Computed values

We ran PET-MAD-S 1.6 (machine-learned potential) on La3RhAl3Sn2 (P-62m) and found that its volume is 25 A^3/atom.

We ran r2SCAN+D3(BJ) on β-O (R-3m) (ε_biax = -2% in the (0001) plane) (remark: doubtful: two programs disagree under rVV10) and found that its volume is 18 A^3/atom.

When Sc3Hf2TiIr6 (Cmmm) is calculated with HSE, the volume is 17 A^3/atom.

We ran GGA-PBEsol on TiCoRhSi (Cmmm) (ε_biax = -1% in the (001) plane) and found that its volume is 12 A^3/atom.

We ran HSE on Hf5Ru3 (P4/mmm) and found that its volume is 18 A^3/atom.

When TiBrI2 (Ama2) is calculated with r2SCAN+D3(BJ), the volume is 34 A^3/atom.

We ran mBEEF on CsTaCl6 (C2/m) and found that its volume is 34 A^3/atom.

We ran r²SCAN on Y3PBi2 (P-3m1) and found that its volume is 28 A^3/atom.

When Sc4Sb2SiP (P-3m1) is calculated with GGA-PBEsol, the volume is 22 A^3/atom.

Experiment gives C18H18Br2N2O2 (P-1) a volume of 10.70 Å³/atom (296 K, diffraction). We ran PET-MAD-S 1.6+D3(BJ) (machine-learned potential) on C18H18Br2N2O2 (P-1) and found that its volume is 10 A^3/atom.

When BeMgO2 (I-42d) is calculated with PET-OMat-S (machine-learned potential), the volume is 9 A^3/atom.

We ran PET-OMat-S (machine-learned potential) on TiVO4 (I-4m2) (ε_biax = +0.75% in the (001) plane) and found that its volume is 12 A^3/atom.

When NiPt3Te4 (Fmmm) (ε_biax = +3% in the (001) plane) is calculated with r²SCAN, the volume is 27 A^3/atom.

We ran GGA-PBEsol on HfTi2N3 (C2/m) and found that its volume is 10 A^3/atom.

When RuPd3Ir2Si3 (Cm) is calculated with r2SCAN+SOC, the volume is 14 A^3/atom.

When PbSi5Ge6 (P3m1) (at 0.5 GPa) is calculated with MACE-MPA-0 (machine-learned potential), the volume is 23 A^3/atom.

We ran r2SCAN+D3(BJ) on YOBr (P4/nmm) and found that its volume is 20 A^3/atom.

When In2GaAlSb4 (R3m) is calculated with PET-OMAD-S+D3(BJ) (machine-learned potential), the volume is 31 A^3/atom.

We ran SG4 on MgLuAg2 (P4/mmm) and found that its volume is 20 A^3/atom.

When Rh2MnIn (P4/mmm) is calculated with vdW-DF2, the volume is 17 A^3/atom.

When Ti3VNi4 (P4/mmm) is calculated with MACE-MPA-0 (machine-learned potential), the volume is 13 A^3/atom.

We ran PET-MAD-S 1.6 (machine-learned potential) on MoPd7 (I4/mmm) (ε_biax = -0.75% in the (100) plane) and found that its volume is 15 A^3/atom.

We ran MACE-MPA-0 (machine-learned potential) on WVO4 (I4_1md) (remark: doubtful: it relaxed to a cell whose proportions differ from the given one's by over 8%) and found that its volume is 12 A^3/atom.

Measurements on unstrained Ti2N (I41/amd) find a volume of 12.58 Å³/atom (diffraction). We ran GGA-PBEsol on delta′-Ti2N (ε_biax = +0.75% in the (110) plane) and found that its volume is 12 A^3/atom.